PW91 gives CdS$_2$Zn (P3m1, #156) (+2% [11$\bar{2}$0] uniaxial strain) a volume of 23.4 Å³/atom.

DFT (PBEsol) gives Br$_2$HMgNa (Pmmm, #47) (P = 0.5 GPa) a volume of 20.5 Å³/atom.

DFT-LDA gives 3R-MoSe2 (R3m) a volume of 19.3 Å³/atom.

DFT (PBEsol) gives Be2Ir4GaAl (R-3m) (-0.8% biaxial strain in the (0001) plane) a volume of 12.1 Å³/atom.

GFN1-xTB (tight binding) gives SSe$_3$W$_2$ (P$\bar{6}$m2, #187) (P$\bar{6}$m2 ordering, 15% unlike pairs) a volume of 18.3 Å³/atom.

DFT-LDA gives ClILi$_2$ (R$\bar{3}$m, #166) (-2.4% (10$\bar{1}$0) biaxial strain) a volume of 19.4 Å³/atom.

DFT-LDA gives Al$_3$Ni$_5$ (Cmmm, #65) (-2% (001) biaxial strain) a volume of 10.6 Å³/atom.

PET-OMat-S (machine-learned potential) predicts that C40 Si$_2$V (-4.5% [11$\bar{2}$0] uniaxial strain) has a volume of 12.4 Å³/atom. When unstrained Si2V (P6422) is measured, the volume is 12.82 Å³/atom (diffraction).

r2SCAN+rVV10 gives BiO$_6$Pb$_2$Ta (Pmm2, #25) a volume of 16.5 Å³/atom.

DFT (PBEsol) gives CoCuTi$_2$ (P4/mmm, #123) (+0.5% (100) biaxial strain) a volume of 13.3 Å³/atom.

DFT (PBEsol) predicts that N$_2$TiZr (R$\bar{3}$m, #166) (+2% (0001) biaxial strain) has a volume of 10.8 Å³/atom.

DFT-LDA predicts that Hg$_3$STe$_2$ (P3m1, #156) (+0.75% [0001] uniaxial strain) has a volume of 30.6 Å³/atom.